Calculations on YSc₄N₅ (I4/m) with DFT (r2SCAN) yield a lattice parameter a of 7.258 angstrom, a cell length c of 4.609 angstrom, a mass per unit volume of 4.634 g/cm^3 and an average nearest-neighbor distance ⟨d_NN⟩ of 2.230 angstrom. With DFT (r2SCAN), we obtain for Mg₃Y₂Co₂ (C2/m) a lattice parameter a of 10.08 angstrom, a unit-cell edge length b of 4.174 angstrom, a cell length c of 6.921 angstrom, a mass per unit volume of 4.258 g/cm^3, an average nearest-neighbor distance ⟨d_NN⟩ of 2.617 angstrom and a β (conventional cell) of 99.15 degrees. With hybrid DFT (HSE06), we obtain for MgCd3Se4 (C2/m) a lattice parameter a of 13.22 angstrom, a unit-cell edge length b of 3.985 angstrom, a cell length c of 6.903 angstrom, a mass per unit volume of 6.283 g/cm^3, an average nearest-neighbor distance ⟨d_NN⟩ of 2.790 angstrom and a β (conventional cell) of 100.0 degrees. With r2SCAN+D3(BJ), we obtain for AsSe (P2₁/c) a lattice parameter a of 6.748 angstrom, a unit-cell edge length b of 13.85 angstrom, a cell length c of 10.01 angstrom, a mass per unit volume of 4.769 g/cm^3, an average nearest-neighbor distance ⟨d_NN⟩ of 2.386 angstrom and a β (conventional cell) of 113.6 degrees. Experimentally, it has a = 6.73 Å (single crystal, single-crystal X-ray diffraction, on the paper's own axes) and a density of 4.811 g/cm³ (monoclinic). With DFT-PBEsol, we obtain for FePt₃Ni₃ (R3m) a lattice parameter a of 2.655 angstrom, a cell length c of 44.21 angstrom, a mass per unit volume of 15.09 g/cm^3 and an average nearest-neighbor distance ⟨d_NN⟩ of 2.511 angstrom. Calculations on La₂Pt₈NiPd (P6/mmm) with DFT (r2SCAN) yield a lattice parameter a of 5.393 angstrom, a cell length c of 17.30 angstrom, a mass per unit volume of 15.27 g/cm^3, an average nearest-neighbor distance ⟨d_NN⟩ of 2.713 angstrom, a minimum distance from Pd to its nearest neighbors of 2.711 angstrom and a largest Pd–ligand distance in the first coordination shell of 2.711 angstrom. Calculations on eta-phase (Nb₃Ni₂Si) with DFT-PBE yield a lattice parameter a of 11.22 angstrom. Calculations on Sb8Se9 (R-3m) (+1% biaxial strain in the (0001) plane) with r2SCAN+D3(BJ) yield a lattice parameter a of 4.098 angstrom, a cell length c of 97.30 angstrom, a mass per unit volume of 5.930 g/cm^3, an average nearest-neighbor distance ⟨d_NN⟩ of 2.845 angstrom, a minimum distance from Se to its nearest neighbors of 2.799 angstrom and a largest Se–ligand distance in the first coordination shell of 3.005 angstrom. Calculations on TiCo₆Ge₆ (P6/mmm) (uniaxial strain ε = -2% along [112̄0]) with DFT (r2SCAN) yield a lattice parameter a of 4.977 angstrom, a cell length c of 7.639 angstrom, a mass per unit volume of 8.587 g/cm^3, an average nearest-neighbor distance ⟨d_NN⟩ of 2.415 angstrom, a minimum distance from Ti to its nearest neighbors of 2.544 angstrom and a largest Ti–ligand distance in the first coordination shell of 3.134 angstrom. With DFT (r2SCAN), we obtain for NaCa2Ga4 (Immm) a lattice parameter a of 3.939 angstrom, a unit-cell edge length b of 4.385 angstrom, a cell length c of 19.22 angstrom, a mass per unit volume of 3.821 g/cm^3, an average nearest-neighbor distance ⟨d_NN⟩ of 2.787 angstrom and a minimum distance from Ca to its nearest neighbors of 3.097 angstrom. With DFT (r2SCAN), we obtain for Au2CuBi (P4/mmm) a lattice parameter a of 3.252 angstrom, a cell length c of 7.273 angstrom, a mass per unit volume of 14.39 g/cm^3 and an average nearest-neighbor distance ⟨d_NN⟩ of 2.823 angstrom. With DFT (r2SCAN), we obtain for Ti₂BiSb₃ (Fmm2) a lattice parameter a of 5.838 angstrom, a unit-cell edge length b of 9.643 angstrom, a cell length c of 9.528 angstrom, a mass per unit volume of 8.297 g/cm^3 and an average nearest-neighbor distance ⟨d_NN⟩ of 2.929 angstrom. Calculations on CTe₂ (Cmce) with r2SCAN+D3(BJ) yield a lattice parameter a of 7.017 angstrom, a unit-cell edge length b of 6.337 angstrom, a cell length c of 9.217 angstrom, a mass per unit volume of 4.331 g/cm^3, an average nearest-neighbor distance ⟨d_NN⟩ of 1.907 angstrom and a minimum distance from C to its nearest neighbors of 1.907 angstrom. With DFT (r2SCAN), we obtain for TiSn₃S₈ (R3̄m) a lattice parameter a of 7.371 angstrom, a cell length c of 17.49 angstrom, a mass per unit volume of 3.998 g/cm^3, an average nearest-neighbor distance ⟨d_NN⟩ of 2.511 angstrom, a minimum distance from Ti to its nearest neighbors of 2.470 angstrom and a largest Ti–ligand distance in the first coordination shell of 2.470 angstrom. Calculations on ordered Sb₂S₀.₅Se₁.₅Te (R3m) (-3% isotropic strain within the (0001) plane) with HSE06+D3 yield a lattice parameter a of 3.945 angstrom, a cell length c of 60.83 angstrom, a mass per unit volume of 6.146 g/cm^3, an average nearest-neighbor distance ⟨d_NN⟩ of 2.819 angstrom, a minimum distance from Se to its nearest neighbors of 2.756 angstrom and a largest Se–ligand distance in the first coordination shell of 2.968 angstrom. With DFT (r2SCAN), we obtain for cubic BaNbO₃ (+0.5% isotropic strain within the (111) plane) a lattice parameter a of 4.107 angstrom, a mass per unit volume of 6.668 g/cm^3, an average nearest-neighbor distance ⟨d_NN⟩ of 2.222 angstrom, a minimum distance from Nb to its nearest neighbors of 2.054 angstrom, a largest Nb–ligand distance in the first coordination shell of 2.054 angstrom and an out-of-plane strain normal to (111) of -0.432 %. Experiment gives unstrained BaNbO3 (perovskite, Pm-3m) a = 4.093 Å (second of two samples, powder diffraction). With DFT (r2SCAN), we obtain for TiW₂Al₅ (P4/mmm) (uniaxial strain ε = -0.5% along [110]) a lattice parameter a of 3.859 angstrom, a cell length c of 8.117 angstrom, a mass per unit volume of 7.563 g/cm^3, an average nearest-neighbor distance ⟨d_NN⟩ of 2.722 angstrom, a minimum distance from Ti to its nearest neighbors of 2.722 angstrom and a largest Ti–ligand distance in the first coordination shell of 2.802 angstrom. With hybrid DFT (HSE06), we obtain for Sr₂Ge₃O₈ (C2/m) a lattice parameter a of 11.77 angstrom, a unit-cell edge length b of 5.975 angstrom, a cell length c of 4.968 angstrom, a mass per unit volume of 5.268 g/cm^3, an average nearest-neighbor distance ⟨d_NN⟩ of 1.952 angstrom and a β (conventional cell) of 109.9 degrees. Calculations on Fe2C (I4/mcm) with DFT-PBEsol yield a lattice parameter a of 4.754 angstrom, a cell length c of 4.470 angstrom, a mass per unit volume of 8.135 g/cm^3, an average nearest-neighbor distance ⟨d_NN⟩ of 2.075 angstrom, a minimum distance from C to its nearest neighbors of 2.075 angstrom and a largest C–ligand distance in the first coordination shell of 2.235 angstrom. As measured, Fe2C (phase not stated) has a density of 7.16 g/cm³ (X-ray density). With DFT (r2SCAN), we obtain for PbGe₁₄Si (P3m1) a lattice parameter a of 4.042 angstrom, a cell length c of 26.75 angstrom, a mass per unit volume of 5.495 g/cm^3, an average nearest-neighbor distance ⟨d_NN⟩ of 2.463 angstrom, a minimum distance from Pb to its nearest neighbors of 2.621 angstrom and a largest Pb–ligand distance in the first coordination shell of 2.732 angstrom. Calculations on FeRhPdMn (I4̄m2) (at 6 gigapascals) with DFT-PBEsol yield a lattice parameter a of 3.814 angstrom, a cell length c of 7.032 angstrom, a mass per unit volume of 10.39 g/cm^3, an average nearest-neighbor distance ⟨d_NN⟩ of 2.594 angstrom, a minimum distance from Pd to its nearest neighbors of 2.594 angstrom and a largest Pd–ligand distance in the first coordination shell of 2.697 angstrom. With hybrid DFT (HSE06), we obtain for Li₂CaPbCl₆ (R3) (uniaxial strain ε = -1.5% along [0001]) a lattice parameter a of 6.839 angstrom, a cell length c of 18.05 angstrom, a mass per unit volume of 3.228 g/cm^3, an average nearest-neighbor distance ⟨d_NN⟩ of 2.560 angstrom, a minimum distance from Cl to its nearest neighbors of 2.458 angstrom and a largest Cl–ligand distance in the first coordination shell of 2.903 angstrom. With DFT-PBEsol, we obtain for fergusonite CeNbO₄ a lattice parameter a of 7.034 angstrom, a unit-cell edge length b of 11.19 angstrom, a cell length c of 5.111 angstrom, a mass per unit volume of 6.365 g/cm^3, an average nearest-neighbor distance ⟨d_NN⟩ of 1.987 angstrom and a β (conventional cell) of 129.6 degrees. Experiment gives it a = 7.261, b = 11.403, c = 5.162 Å (single crystal, 100 K, single-crystal X-ray diffraction, on the paper's own axes). With DFT (r2SCAN), we obtain for PdNiSn₄ (P4/mmm) (uniaxial strain ε = +2.25% along [001]) a lattice parameter a of 4.444 angstrom, a cell length c of 6.570 angstrom, a mass per unit volume of 8.190 g/cm^3, an average nearest-neighbor distance ⟨d_NN⟩ of 2.738 angstrom, a minimum distance from Sn to its nearest neighbors of 2.725 angstrom and a largest Sn–ligand distance in the first coordination shell of 3.417 angstrom. Calculations on In3Ag2Co2Sb3 (P3m1) (-1.2% uniaxial strain along [1-100]) with DFT (r2SCAN) yield a lattice parameter a of 4.167 angstrom, a cell length c of 14.01 angstrom, a mass per unit volume of 8.159 g/cm^3, an average nearest-neighbor distance ⟨d_NN⟩ of 2.664 angstrom, a minimum distance from In to its nearest neighbors of 2.630 angstrom and a largest In–ligand distance in the first coordination shell of 3.142 angstrom. With DFT-PBEsol, we obtain for BaZrO3 (I4/mcm) a lattice parameter a of 5.899 angstrom, a cell length c of 8.384 angstrom, a mass per unit volume of 6.295 g/cm^3, an average nearest-neighbor distance ⟨d_NN⟩ of 2.240 angstrom, a minimum distance from Ba to its nearest neighbors of 2.817 angstrom and a largest Ba–ligand distance in the first coordination shell of 3.104 angstrom. Experiment gives BaZrO3 (cubic, Pm-3m) a density of 6.26 g/cm³ (theoretical density). Calculations on InSbSeTe2 (R3m) (at 8 GPa) with r2SCAN+D3(BJ) yield a lattice parameter a of 4.037 angstrom, a cell length c of 27.48 angstrom, a mass per unit volume of 7.328 g/cm^3, an average nearest-neighbor distance ⟨d_NN⟩ of 2.846 angstrom, a minimum distance from Te to its nearest neighbors of 2.816 angstrom and a largest Te–ligand distance in the first coordination shell of 2.893 angstrom. Calculations on AgAuSn₈ (C222) with DFT (r2SCAN) yield a lattice parameter a of 6.580 angstrom, a unit-cell edge length b of 11.98 angstrom, a cell length c of 6.488 angstrom, a mass per unit volume of 8.146 g/cm^3 and an average nearest-neighbor distance ⟨d_NN⟩ of 2.898 angstrom. Calculations on HfMoSn₂S₈ (C2/m) (-0.8% isotropic strain within the (001) plane) with DFT (r2SCAN) yield a lattice parameter a of 12.50 angstrom, a unit-cell edge length b of 7.356 angstrom, a cell length c of 7.076 angstrom, a mass per unit volume of 4.675 g/cm^3, an average nearest-neighbor distance ⟨d_NN⟩ of 2.480 angstrom and a minimum distance from Hf to its nearest neighbors of 2.545 angstrom. With PBE+U, we obtain for Mg₂CrAsO₆ (Cmcm) a lattice parameter a of 8.057 angstrom, a unit-cell edge length b of 12.49 angstrom and a cell length c of 5.386 angstrom. With DFT (r2SCAN), we obtain for ZnO (P3m1) (+1.2% biaxial strain in the (0001) plane) a lattice parameter a of 3.276 angstrom, a cell length c of 15.55 angstrom, a mass per unit volume of 5.611 g/cm^3, an average nearest-neighbor distance ⟨d_NN⟩ of 1.985 angstrom, a minimum distance from O to its nearest neighbors of 1.984 angstrom and a largest O–ligand distance in the first coordination shell of 1.991 angstrom. In experiments on unstrained ZnO (zincite, P63mc), the density is 5.61 g/cm³. Calculations on UCoP₂ (P4/nmm) with DFT-PBEsol yield a lattice parameter a of 3.647 angstrom, a cell length c of 9.081 angstrom, a mass per unit volume of 9.871 g/cm^3 and an average nearest-neighbor distance ⟨d_NN⟩ of 2.467 angstrom.